Calculated properties

CuRuO(AsO4) (P-1, No. 2)
functional: r2SCAN
field gradient Vzz (Cu): -7.00 ×10²¹ V/m²
field gradient's asymmetry (Cu): 0.53
quadrupole coupling size (Cu): 37.2 MHz
highest NQR line (Cu): 19.5 MHz
field gradient Vzz (As): -4.57 ×10²¹ V/m²
field gradient's asymmetry (As): 0.42

CsLiOsH6 (Cm, No. 8)
functional: r2SCAN
field gradient Vzz (Os): 40.0 ×10²¹ V/m²
field gradient's asymmetry (Os): 0.07
quadrupole coupling size (Os): 832 MHz
highest NQR line (Os): 417 MHz

Ag2NiCoF7 (Imma)
functional: r²SCAN+U
nearest neighbours (Co–F): 1.92 Å
nearest neighbours (Ni–F): 1.98 Å
nearest neighbours (Ag–F): 2.30 Å

MnCo4 (I4/m, No. 87)
functional: r²SCAN + spin-orbit coupling
magnetic anisotropy constant: -0.19 MJ/m³
magnetic anisotropy energy: -0.013 meV per magnetic atom

Zn2MoO4(TeO3) (P21, No. 4), Mo on the Te site, at the chemical potential limit most favorable to the defect
functional: r²SCAN with HSE06 band edges
formation energy with Fermi level at valence band top (charge +1): -0.47 eV

Na3BP2 (P21/c), interstitial B, in the growth that favours it most
functional: r²SCAN with HSE06 band edges
remark: further charges may be stable
formation energy with Fermi level at valence band top (charge +3): 1.23 eV
formation energy with Fermi level at valence band top (charge +2): 1.27 eV
formation energy with Fermi level at valence band top (charge +1): 1.44 eV
formation energy with Fermi level at valence band top (charge 0): 2.51 eV
formation energy with Fermi level at valence band top (charge -1): 3.85 eV
formation energy with Fermi level at valence band top (charge -2): 6.08 eV

Ag3Sb on InAlAs2 (001)
functional: r²SCAN with HSE06 band edges
remark: this method failed its lab check
electron barrier: 0.63 eV

NbOF3 (Aem2, No. 39)
functional: r²SCAN+rVV10
rms displacement at 298 K (F, a): 0.121 Å
rms displacement at 298 K (F, b): 0.115 Å
rms displacement at 298 K (F, c): 0.124 Å

delafossite CuGaO2
functional: GW (G0W0@r²SCAN)
calculated band gap: 2.45 eV
observed: band gap = 2.55 eV (powder, optical absorption)

Sc2HfN2 (R-3m, No. 166)
functional: r2SCAN
reflectance (450 nm): 44 %
reflectance (550 nm): 50 %
reflectance (633 nm): 55 %
reflectance (650 nm): 56 %

CaF2 (111) [Fm-3m]/ZnS (0001)A [P63mc] [4H polytype] stack
functional: r²SCAN+rVV10 with HSE06 band edges
valence offset (film less substrate): -4.48 eV
conduction offset (film less substrate): 1.57 eV

Ir2ZnAl8 (C2/m, No. 12), 193Ir nuclear gamma resonance (NGR) spectrum
functional: r2SCAN
quadrupole splitting (Ir): 1.08 mm/s
field gradient Vzz (Ir): 6.88 ×10²¹ V/m²
field gradient's asymmetry (Ir): 0.37

Y2AuGe3 (Fmmm, No. 69), 197Au nuclear gamma resonance (NGR) spectrum
functional: r2SCAN
quadrupole splitting (Au): 0.19 mm/s
field gradient Vzz (Au): 1.74 ×10²¹ V/m²
field gradient's asymmetry (Au): 0.15

Fe6Al5Ge (P2/m, No. 10)
functional: r2SCAN
elastic constant (C11): 248 GPa
elastic constant (C12): 78.5 GPa
elastic constant (C13): 75.6 GPa
elastic constant (C22): 298 GPa
elastic constant (C23): 67.5 GPa
elastic constant (C33): 271 GPa

Ca2IrAg (P4/mmm, No. 123)
functional: r2SCAN
quadrupole coupling size (Ir): 266 MHz
highest NQR line (Ir): 133 MHz

CsCuS4 (P212121, No. 19)
functional: r²SCAN + spin-orbit coupling
remark: The holes are so heavy that they may hop rather than move in bands, which the calculation assumes
undoped Seebeck coefficient (b, 900 K): -14 μV/K

RhCu6Au2 (Amm2, No. 38)
functional: r²SCAN + spin-orbit coupling
orbital moments (spins along c, Rh): 0.053 μB
orbital moments (spins along b, Rh): 0.053 μB

NaHgScBr6 (P-31c, No. 163)
functional: r²SCAN+rVV10
field gradient Vzz (Hg): 1.62 ×10²¹ V/m²
field gradient's asymmetry (Hg): 0.00

Y3FeGa3Sn2 (P-62m, No. 189)
functional: r²SCAN + spin-orbit coupling
magnetic anisotropy constant: 0.087 MJ/m³
magnetic anisotropy energy: 0.11 meV per magnetic atom

Co4NiIr4 (I4/mmm, No. 139)
functional: r²SCAN + spin-orbit coupling
orbital moments (spins along c, Co): 0.070 μB
orbital moments (spins along a, Co): 0.064 μB

V2FeNi (P4/mmm, No. 123)
functional: r²SCAN + spin-orbit coupling
magnetic anisotropy constant: 0.18 MJ/m³
magnetic anisotropy energy: 0.014 meV per magnetic atom
magnetic anisotropy field: 1.1 T
magnetic hardness parameter: 1.15
bound on the energy product: 34 kJ/m³

M'-LuTaO4, W replacing Ta, at the chemical potential limit most favorable to the defect
functional: r²SCAN with HSE06 band edges
formation energy with Fermi level at valence band top (charge +1): -3.49 eV
formation energy with Fermi level at valence band top (charge 0): 0.47 eV
formation energy with Fermi level at valence band top (charge -1): 5.26 eV

Y2Cu2O2SeS (P4mm, No. 99)
functional: r²SCAN + spin-orbit coupling
undoped Seebeck coefficient (900 K): -567 μV/K

MnNiIr2 (I4/mmm)
functional: r2SCAN
field gradient Vzz (Ir): 8.13 ×10²¹ V/m²
field gradient's asymmetry (Ir): 0.00
quadrupole coupling size (Ir): 160 MHz
highest NQR line (Ir): 80.2 MHz